First-principles data

rSCAN predicts that AuAg₉InBi (Amm2, no. 38) (remark: doubtful: it includes the strain energy of another functional's geometry) has a mixing enthalpy with respect to Cmmm AuAg₉In₂ and Cmmm AuAg₉Bi₂ of 3.228 meV/atom. r2SCAN meta-GGA predicts that the Ti₂Cu(100) surface (I4/mmm, no. 139) (film thickness 4.3 Å) has a specific surface energy of 2.25 J/m^2. DFT (PBE) gives a neutral C interstitial in GeSiC2 (R3m) (28-atom cell) a cell spin magnetic moment of 2 μ_B and a maximum site-projected spin moment of 0.240 μ_B. PW91 predicts that neutral interstitial C (Cᵢ) in Be₄HfTi₃Si₄ (P2/m, no. 10) (24-atom simulation cell, with respect to the elemental phases) (remark: doubtful: it includes the strain energy of another functional's geometry) has a formation energy of 1.71 eV. PBE0@PBE predicts that the (11-20) surface of InAlN2 (P3m1) (4.9 Å film) has an ionization potential (IP) of 6.30 eV. DFT (PBEsol) gives CoNiSi2 (P21) an enthalpy of formation of -0.63 eV per atom. WC gives the (110) surface of zinc-blende GaAs (F-43m) (4.1 Å film) an ionization potential (IP) of 5.18 eV. Measurements on it find an ionisation energy of 5.47 eV ((110) face). PET-OMAD-S (machine-learned potential) predicts that NbMoN₂ (P-6m2, no. 187) has a K0 of 319 GPa. rev-vdW-DF2 gives SnGeSe₂ (Pmc2₁, no. 26) a lattice parameter a of 4.033 angstrom, a unit-cell edge length b of 4.441 angstrom, a c lattice constant of 11.35 angstrom, a mass density of 5.708 g/cm^3, a mean nearest-neighbour distance of 2.636 angstrom and an average spacing between adjacent layers of 5.673 angstrom. PBE+D3(BJ) predicts that Bi₄Sb₂Se₃Te₆ (Cm, no. 8) (remark: doubtful: the gap is so narrow that the bands may be crossed or inverted) has a calculated minimum direct energy gap of 0.060 eV. DFT (PBE) predicts that a N dopant on an O site (NO) in stishovite (SiO₂) (+1% biaxial strain in the (001) plane, 1/16 doping) (remark: doubtful) has a maximum site-projected spin moment of 0.543 μ_B. DFT-LDA gives Sn₂S₃Se (Pmc2₁, no. 26) a calculated largest Eg near the Fermi energy of 0.530 eV and a calculated HOMO-LUMO gap of 0.530 eV. DFT-LDA gives bcc K a cell volume per atom of 63.5 Å3/atom. Experiment gives K (Im-3m) a volume of 75.62 Å³/atom (diffraction). DFT (PBEsol) predicts that Ba4Zr2HfTiO12 (I4mm) has an electron effective mass m* of 0.62 mₑ. DFT (PBEsol) gives a Ti dopant on a Hf site (Ti_Hf) (site 3 of 5) in Hf₅VC₂N₄ (Cm, no. 8) (1 of 15 replaced) a D(E) averaged from about 0.4 eV below to about 0.4 eV above EF of 0.315 states/eV per atom, a spin polarisation in the vicinity of the Fermi level of 0.80 %, a cell spin magnetic moment of 1.274 μ_B and a maximum site-projected spin moment of 0.912 μ_B. DFT (PBEsol) gives the (100) surface of HfZrSi2 (Pmn21) (7.5 Å film) a WF of 3.63 eV.